PET-MAD-S 1.6 (machine-learned potential) gives B19 MoIr in Pmma a V/N of 14.8 Å^3/atom. When it is measured, the volume is 14.64 Å³/atom (diffraction).

PBE+D3(BJ) gives NbWTa$_2$S$_6$Se$_2$ in Pm a V/N of 19.2 Å^3/atom.

PBE+D3(BJ) predicts that InGaSe2 in Cm has a V/N of 27.0 Å^3/atom.

DFT (r2SCAN) gives Hf$_2$TiCN$_2$ in Imm2 a V/N of 11.3 Å^3/atom.

MACE-MPA-0+D3(BJ) (machine-learned potential) gives AuAsO$_4$ in C2/c a V/N of 15.8 Å^3/atom.

DFT (PBEsol) predicts that Ga3AlN4 in Pm has a V/N of 11.2 Å^3/atom.

DFT-LDA gives ordered AlAs$_{0.5}$Sb$_{0.5}$ in P3m1 a V/N of 25.3 Å^3/atom.

DFT (PBEsol) predicts that ThCoPb in P-62m has a V/N of 21.3 Å^3/atom.

PET-OMat-S (machine-learned potential) predicts that ThPd in Pnma has a V/N of 24.6 Å^3/atom. Experimentally, ThPd (Pnma) has a volume of 24.25 Å³/atom (diffraction).

GFN1-xTB (tight binding) gives Ga4InAlP4As2 in Cm, #8 a V/N of 22.9 Å^3/atom.

DFT (PBE) predicts that rock-salt NbC in Fm-3m has a V/N of 11.3 Å^3/atom. In experiments on it, the volume is 11.16 Å³/atom (diffraction).

DFT (PBEsol) predicts that BaCaW2O8 in I-4 has a V/N of 14.7 Å^3/atom.

r²SCAN+D3(BJ) gives Hf3S5Se in R3 a V/N of 22.7 Å^3/atom.

GFN1-xTB (tight binding) predicts that ordered Al$_{0.5}$In$_{0.25}$Ga$_{0.25}$P in Pm has a V/N of 22.7 Å^3/atom.

PET-OMat-S (machine-learned potential) predicts that Be$_3$CdS$_3$Se in R3m has a V/N of 17.6 Å^3/atom.

DFT (PBEsol) predicts that ZrTiSe2S2 in Cmmm has a V/N of 22.2 Å^3/atom.

MACE-MPA-0 (machine-learned potential) predicts that ordered In$_{0.5}$Al$_{1.5}$O$_3$ in R3 has a V/N of 9.7 Å^3/atom.

DFT (PBEsol) gives Sn3Si2 in Cm a V/N of 28.4 Å^3/atom.

DFT-LDA gives Y$_4$As$_2$S$_3$ in P-6m2 a V/N of 24.0 Å^3/atom.

DFT (r2SCAN) predicts that KAg$_3$Se$_2$ in C2/m has a V/N of 24.2 Å^3/atom. Experiment gives it a volume of 23.98 Å³/atom (diffraction).

LAK gives tellurium-I (remark: doubtful: it relaxed to a cell whose proportions differ from the given one's by over 8%) a V/N of 42.1 Å^3/atom. Experiment gives it a volume of 33.94 Å³/atom (diffraction).

DFT (r2SCAN) gives WP$_2$ (tungsten diphosphide) in P-6m2 a V/N of 16.5 Å^3/atom. When WP2 (Cmc21) is measured, the volume is 14.64 Å³/atom (diffraction).

DFT (PBEsol) predicts that ordered MgSn$_{0.5}$Si$_{0.5}$O$_3$ in R3 has a V/N of 10.0 Å^3/atom.

DFT (PBEsol) gives CdPb$_3$S$_2$Se$_2$ in I4/mmm a V/N of 25.6 Å^3/atom.

DFT (PBE) predicts that Ba2SrSn3O9 in P-3m1 has a V/N of 14.3 Å^3/atom.

PBE+D3(BJ) gives Zn$_2$PBr in P3m1 a V/N of 23.2 Å^3/atom.

DFT-LDA predicts that 3R-MoS2 in R3m has a V/N of 16.8 Å^3/atom. Measurements on it find a volume of 17.68 Å³/atom (diffraction).

DFT-LDA predicts that Ir2MoWO10 in Cm has a V/N of 12.7 Å^3/atom.

PBE+D3(BJ) predicts that CeLaTe$_6$ in Amm2 has a V/N of 30.3 Å^3/atom.

PET-OMAD-S (machine-learned potential) predicts that ordered PtGe$_{0.5}$Si$_{0.5}$ in P2$_1$/m has a V/N of 15.5 Å^3/atom.

SevenNet-0 (machine-learned potential) gives ordered Cd$_{0.6}$Zn$_{0.3}$Hg$_{0.1}$Se$_{0.2}$Te$_{0.8}$ in C2 a V/N of 33.0 Å^3/atom.

PET-OMAD-S+D3(BJ) (machine-learned potential) gives As2S3 in P-1 a V/N of 21.3 Å^3/atom. When it is measured, the volume is 24.42 Å³/atom (diffraction).